Computed values

## Au$_5$Cu (P4/mmm)
DFT (PBEsol) results
Allen–Dynes logarithmic average frequency: 9.2 meV
twice the first moment of the Eliashberg function α²F(ω): 24 meV²

## fct PtFe
r2SCAN meta-GGA results
mean atomic volume: 13.9 Å^3/atom
experiment: volume 13.70 Å³/atom (diffraction)

## TiAuAl (P63/mmc)
r2SCAN meta-GGA results
√⟨v_F²⟩: 3.02 10⁵ m/s

## AlZnRh$_2$ (Fm$\bar{3}$m)
r2SCAN meta-GGA results
formation energy per atom: -0.86 eV per atom

## Sn$_2$BF$_6$I (P1)
DD-r²SCANH with spin-orbit coupling results
theoretical energy band gap: 4.64 eV

## In$_3$TlI$_4$ (Pm)
r²SCAN, averaged at 300 K results
mean hole effective mass m$_h$*: 0.43 m_e

## Ti$_7$C$_4$O$_4$ (P$\bar{3}$m1)
r²SCAN+rVV10 results
magnetization M: 0.00 Bohr magnetons per atom

## Pt$_6$Si (P4/mmm)
r2SCAN meta-GGA results
formation energy per atom: -0.32 eV per atom